DFT results

- C$_{2}$CsLuO$_{6}$ (C2/c), under 5 GPa pressure: DFT (PBEsol) distance from oxygen to the furthest atom in its first coordination sphere 1.311 Å, relative change in volume ΔV/V$_{0}$ -15.62 %
- ordered GeTe$_{0.5}$Se$_{0.5}$, 2D slab, +2% uniaxial strain along the shortest lattice vector, other dimensions fixed: DFT (PBE) direction-averaged hole mass m$_{h}$ (harmonic mean) 0.324 m0, elastic strain energy 2.245 meV/atom, uniaxial stress as force per unit width (positive for tension) 0.851 N/m
- rutile titania (P4$_{2}$/mnm), biaxially strained by -1.2% in the (100) plane: r2SCAN0 calculated lowest direct band-gap energy E$_{dir}$ 4.448 eV; vs measured: unstrained TiO2 (rutile, P42/mnm): smallest direct gap = 3.2 eV
- silicon dioxide (SiO$_{2}$) (Ima2): DFT (PBEsol) (remark: doubtful) direction-averaged hole mass m$_{h}$ (harmonic mean) 4.375 m0
- fergusonite lutetium tantalate (C2/c), biaxially strained by -1% in the (010) plane: DFT (PBE) distance from lutetium to the furthest atom in its first coordination sphere 2.433 Å, lattice strain perpendicular to the (010) planes 0.769 %
- CdZnS2 (P-4m2): PET-OMat-S (machine-learned potential) volume per atom 23.0 Å^3/atom
- lanthana (La$_{2}$O$_{3}$) (P6/mmm), P321 before optimization: DFT (PBE) min. optical phonon freq. at Γ (imag. as negative) 61.57 1/cm, average high-frequency dielectric constant 3.677; vs measured: La2O3 (P-3m1): electronic permittivity = 4 (from refractive index squared)
- Li4AgCuAs2 (R3m): DFT (PBEsol) (remark: doubtful: it includes the strain energy of another functional's geometry) formation energy -0.47 eV per atom
- GeIn$_{2}$STe$_{3}$, 2D slab: DFT (PBE) N(E) within ~0.2 eV of E$_{F}$ 0.269 states/eV per atom
- BiSb$_{5}$Se$_{9}$, 2D slab, uniaxial strain of +2.4% in the sheet plane, transverse to the shortest primitive vector, no Poisson relaxation: LAK calculated E$_{g}$ 0.84 eV
- zinc-blende GaAs (F-43m), -1.5% biaxial strain in the (001) plane: DFT (PBE) elastic strain energy 3.719 meV/atom, mean in-plane stress (negative in compression) -1.690 GPa
- Mo$_{2}$Se$_{8}$TiW (P$\bar{6}$m2): PBE+D3(BJ) formation energy -0.72 eV per atom
- ordered Sc$_{0.6}$In$_{0.4}$N (I4/mmm): MACE-MPA-0+D3(BJ) (machine-learned potential) volume per atom 11.8 Å^3/atom
- monoclinic sodium azide, under 3 GPa pressure: DFT (PBEsol) (remark: without LO-TO splitting) maximum zone-center phonon frequency (no LO-TO splitting) 2275 1/cm
- cubic titanium monocarbide: DFT (r2SCAN) density 4.889 g cm⁻³, mean nearest-neighbour distance 2.167 Å, a 4.333 Å, mean distance between the titanium site and the 6 closest atoms 2.167 Å; vs measured: density = 4.93 g/cm³ (fcc), a = 4.326 Å
- fcc calcium (Fm$\bar{3}$m), -3% strain applied along the [001] axis: MEAM (force field) volume per atom 43.2 Å^3/atom; vs measured: unstrained Ca (Fm-3m): volume = 43.63 Å³/atom (299 K, diffraction)